First-principles data

Within r²SCAN+rVV10, HfTaCSi in R3m (remark: doubtful: it includes the strain energy of another functional's geometry) is found to have a formation energy from the elements of -0.6 eV atom⁻¹.
Measurements on unstrained ZnS (2H, P63mc) find a band gap of 3.91 eV (2 K, gap at Gamma). hexagonal zinc sulphide (+2.4% [112̄0] uniaxial strain) was studied in PBEsol, where its calculated lowest direct bandgap equals 2.071 eV.
Measurements on unstrained BaO2 (I4/mmm) find a volume of 16.33 Å³/atom (diffraction). Within PBEsol, tetragonal barium peroxide (-1.6% biaxial strain parallel to (100)) is found to have a cell volume per atom of 16 A^3/atom.
Within PBE, cubic PbRuO₃ in Pm3̄m (at the lattice parameters of BaRuO₃) is found to have a magnetization M of 0.4 μ_B/atom.
Within PBE, Li16Nb2N8O in R-3 (-1.5% biaxial strain in the (11-20) plane) is found to have a strain component in the direction normal to (112̄0) of 0.935 %.
Within PET-OMat-S (machine-learned potential), cubic EuTe (europium telluride) in Fm3̄m (+1% [111] uniaxial strain) is found to have an elastic strain energy of 0.400 meV per atom and a uniaxial stress (tension positive) of 0.378 GPa.
clinopyroxene calcium magnesium metasilicate (+1% biaxial strain parallel to (001)) was studied in r2SCAN, where its calculated band gap E_g equals 6.0 eV.
tetragonal W₄N₃ in I4/mmm was studied in PBE, where its cell volume per atom equals 11 A^3/atom.
Within rigid-ion Morse (force field), orthorhombic ordered Sn₀.₅Ge₀.₂₅Si₀.₂₅O₂ in Cmm2 (+1% biaxial strain parallel to (001)) is found to have a cell volume per atom of 11 A^3/atom.
orthorhombic ordered Cd₀.₈Mg₀.₂Te in Imm2 was studied in MACE-MPA-0 (machine-learned potential), where its cell volume per atom equals 36 A^3/atom.
cubic Nb₄C₃N in Pm3̄m was studied in r2SCAN, where its G_VRH equals 204.9 GPa, its Hill-averaged Young's modulus equals 505.3 GPa, its C11 equals 687.7 GPa, its C12 equals 129.2 GPa and its C44 equals 166.3 GPa.
Within LDA, TiWAl6 in P4/mmm is found to have a cell volume per atom of 15 A^3/atom.
In the lab, WTe2 (1T' monolayer, Pmn21) shows a band gap of 0.06 eV (monolayer, film, doped, ARPES). 2H-tungsten ditelluride in P6₃/mmc (-4.5% biaxial strain parallel to (0001)) was studied in PBE0, where its calculated band gap E_g equals 1.7 eV.
Experimentally, SnSe (α, Pnma) has a shear modulus of 16 GPa and a Young's modulus of 39 GPa. Within PET-OMat-S (machine-learned potential), tetragonal SnSe (tin monoselenide) in P4₂/mmc is found to have a G_VRH of 7.12 GPa, a Hill-averaged Young's modulus of 19.85 GPa, a C11 of 36.25 GPa, a C12 of 13.84 GPa, a C13 of 28.89 GPa and a C33 of 127.5 GPa.
In experiments on GaN (P63mc), the volume is 11.52 Å³/atom (diffraction). Within rev-vdW-DF2, GaN in P63/mmc is found to have a cell volume per atom of 16 A^3/atom.
Within r2SCAN, tetragonal ordered Hf₀.₇₅Zr₀.₂₅O₂ in P4̄m2 (at 6 GPa) is found to have a cell volume per atom of 11 A^3/atom.
Within TPSS, MgPbS2 in P-4m2 is found to have a cell volume per atom of 29 A^3/atom.
tetragonal ordered Hf₀.₅Zr₀.₅Zn₃ in I4mm was studied in PBEsol, where its theoretical density equals 8.706 g/cm³, its average nearest-neighbour interatomic distance equals 2.724 Å, its lattice constant a equals 4.116 Å, its lattice constant c equals 14.91 Å and its mean distance between the zinc site and the 12 closest atoms equals 2.822 Å.
As measured, PbTiO3 (I4/m) has a = 12.385, c = 3.82 Å (293 K, diffraction). As measured, PbTiO3 (perovskite, P4mm) has a density of 8.014 g/cm³ (from unit-cell volume). Within r2SCAN, pre-perovskite PTO in I4/m is found to have a lattice constant a of 12.47 Å, a lattice constant c of 3.790 Å, a theoretical density of 6.831 g/cm³ and an average nearest-neighbour interatomic distance of 1.919 Å.
A nanosheet of TaWTe₄ was studied in RPBE, where its WF equals 4.8 eV.
Measurements on NbN (Fm-3m) find a volume of 10.52 Å³/atom (diffraction). Within PET-MAD-S 1.6 (machine-learned potential), zinc-blende NbN in F-43m is found to have a cell volume per atom of 13 A^3/atom.
tetragonal EuNi₂Ge₂ in I4/mmm (-1.5% [110] uniaxial strain) was studied in SevenNet-l3i5 (machine-learned potential), where its elastic strain energy equals 0.888 meV per atom and its uniaxial stress (tension positive) equals -1.120 GPa.
rock salt zirconium nitride was studied in PBE (remark: without LO-TO splitting), where its highest-frequency Γ mode without LO–TO splitting equals 477 1/cm.
tetragonal ordered Mn₃Sn₀.₅Ge₀.₅C in P4/mmm was studied in SCAN (remark: doubtful: it includes the strain energy of another functional's geometry), where its formation energy from the elements equals 0.1 eV atom⁻¹.